Simulation summary

Calculations on MoV₂Te₄ in C2/m, #12 with DFT (PBEsol) (remark: doubtful) yield a volume per atom of 22.5 Å3/atom. With DFT (r2SCAN), we obtain for Co₂BiSbO₆ in R3̄, #148 a near-Fermi-level density of states (DOS, window half-width ≈ 0.2 eV) of 0.680 states/eV per atom, a spin polarisation of the electronic states near the Fermi level of -100 % and a largest atomic spin magnetic moment of 2.641 Bohr magnetons. With DFT (PBEsol), we obtain for Cs₂MnI₆ in Fm3̄m, #225 a volume per atom of 38.9 Å3/atom. Calculations on K2CaPbCl6 in Fm-3m with hybrid DFT (HSE06) yield a photon energy at which the absorption coefficient reaches 10 μm⁻¹ of 5.503 eV, a reflectance at 589 nm of 6.483 %, a refractive index at a wavelength of 589 nm of 1.683, a 589 nm extinction coefficient of 0.000, a refractive index at a wavelength of 193 nm of 1.890 and a 193 nm extinction coefficient of 0.490. Calculations on CaAu₂Sn₇ in I4/mmm, #139 (+0.75% uniaxial strain along [001]) with hybrid DFT (HSE06) yield a theoretical energy band gap of 0.00 eV. Calculations on SrCa₂CuSi₂O₈ in P3̄m1, #164 with revTPSS yield a volume per atom of 12.1 Å3/atom. With mBEEF, we obtain for SrCaMgPAs in Cmc2₁, #36 (+2.4% biaxial strain in the (100) plane) a theoretical smallest valence-to-conduction band gap at the same k-point of 2.026 eV. Calculations on CsRbIrCl₄Br₂ in I4̄m2, #119 with PET-OMat-S (machine-learned potential) yield an elastic constant C44 of 6.19 GPa, a Poisson's ratio νH in the Hill approximation of 0.290, a longitudinal wave speed cL in a polycrystal of 1.979 km/s, a polycrystalline shear wave velocity of 1.077 km/s and a θD^el of 112.1 K. With HSE06+D3, we obtain for C5FeO5 in C2/c a volume per atom of 15.9 Å3/atom. As measured, C5FeO5 (C2/c) has a volume of 16.01 Å³/atom (diffraction). Calculations on ordered In₀.₇₅Ga₀.₂₅As₀.₅Sb₀.₅ in Pmm2, #25 with GAM yield an E_f of -0.09 eV/atom. Calculations on Cu2GeS3 in Cm (Imm2 order) with DFT (r2SCAN) yield a near-Fermi-level density of states (DOS, window half-width ≈ 0.4 eV) of 0.109 states/eV per atom. Calculations on TaCo₃Si₅ in Imm2, #44 with MS-PBEl (remark: doubtful: it includes the strain energy of another functional's geometry) yield an E_f of -0.36 eV/atom. Calculations on BaAuZn₂Ga in I4mm, #107 with DFT (PBEsol) yield an elastic constant C33 of 84.28 GPa, an elastic constant C44 of 24.80 GPa, a Poisson's ratio νH in the Hill approximation of 0.394, a longitudinal wave speed cL in a polycrystal of 3.153 km/s, a polycrystalline shear wave velocity of 1.319 km/s and a θD^el of 159.8 K. Calculations on InGa₅P₂Sb₄ in P3m1, #156 (at 4 GPa) with DFT (r2SCAN) yield a relative volume change of -5.909 %. Calculations on Ba2Zn2GeSn in P-6m2 (+1.5% uniaxial strain along [0001]) with hybrid DFT (HSE06) yield a theoretical energy band gap of 0.00 eV. Calculations on CuFe₅Se₈ in F4̄3m, #216 with MVS yield a near-Fermi-level density of states (DOS, window half-width ≈ 0.4 eV) of 0.886 states/eV per atom and a spin polarisation of the electronic states near the Fermi level of -23.81 %. Calculations on Zn₆N in P3̄1m, #162 (on the lattice of Cr6N) with DFT (r2SCAN) yield a near-Fermi-level density of states (DOS, window half-width ≈ 0.2 eV) of 0.413 states/eV per atom. Calculations on Ba2PdO3 in Immm with MACE-MPA-0 (machine-learned potential) yield an E_f of -2.06 eV/atom. With MACE-MPA-0+D3(BJ) (machine-learned potential), we obtain for YAgSeTe in R3̄m, #166 an incompressibility of 55 GPa. With DFT (r2SCAN), we obtain for alpha-strontium metasilicate in C2/c, #15 (-0.5% biaxial strain in the (010) plane) an E(ε) − E(0) of 0.431 meV atom⁻¹ and a ⟨σ∥⟩ (tension positive) of -0.741 GPa. With PBEsol+SOC, we obtain for Sc₄ZrFe₅ in P4/mmm, #123 (at 6 GPa) a magnetization M of 0.29 Bohr magnetons per atom. Calculations on copper zinc tin sulphide in Pmc2₁, #26 with DFT (r2SCAN) yield a volume per atom of 19.9 Å3/atom. When Cu2ZnSnS4 (I-4) is measured, the volume is 20.02 Å³/atom (293 K, diffraction). Calculations on C2H5SbO2 in P1 (at 4 GPa) with HSE06+D3(BJ) yield a theoretical energy band gap of 4.51 eV. Calculations on ordered Mg₀.₂₅Zn₀.₇₅S₀.₂₅Te₀.₇₅ in Amm2, #38 (-1% uniaxial strain along [100]) with AM05 yield a theoretical energy band gap of 0.44 eV. Calculations on TlRhSe2 in R-3m (on the lattice of KRhSe2) with TASK yield a near-Fermi-level density of states (DOS, window half-width ≈ 0.2 eV) of 0.203 states/eV per atom and a mean Fermi velocity ⟨vF⟩ of 3.001 10⁵ m/s. Calculations on SbAlPAs in Pmm2 with hybrid DFT (HSE06) yield a theoretical energy band gap of 0.00 eV. Calculations on InAlB2N4 in P3m1 with DFT (PBEsol) yield a 193 nm extinction coefficient of 0.806. Calculations on tetraiodogermane in I4̄2m, #121 with HSE06+D3 yield a theoretical smallest valence-to-conduction band gap at the same k-point of 3.032 eV. Calculations on zinc carbodiimide in P6₃/mmc, #194 with DFT (PBEsol) yield a modulus of rigidity (Hill average) of 28.56 GPa, a Young's modulus E in the Hill approximation of 79.55 GPa, an elastic constant C11 of 156.4 GPa, an elastic constant C12 of 71.96 GPa and an elastic constant C13 of 86.38 GPa. Calculations on Sc₆IrTeSe in P6̄2c, #190 with DFT (PBEsol) yield a near-Fermi-level density of states (DOS, window half-width ≈ 0.4 eV) of 1.028 states/eV per atom. With DFT (PBEsol), we obtain for ZnGa₆Al in P4/mmm, #123 (at 10 GPa) (remark: doubtful: it relaxed to a cell whose proportions differ from the given one's by over 8%) a near-Fermi-level density of states (DOS, window half-width ≈ 0.2 eV) of 0.317 states/eV per atom. With DFT (PBEsol), we obtain for Sc4CoAu2Ga in R-3m a lowest optical-branch frequency at the BZ center (negative for an imaginary mode) of 15.47 1/cm.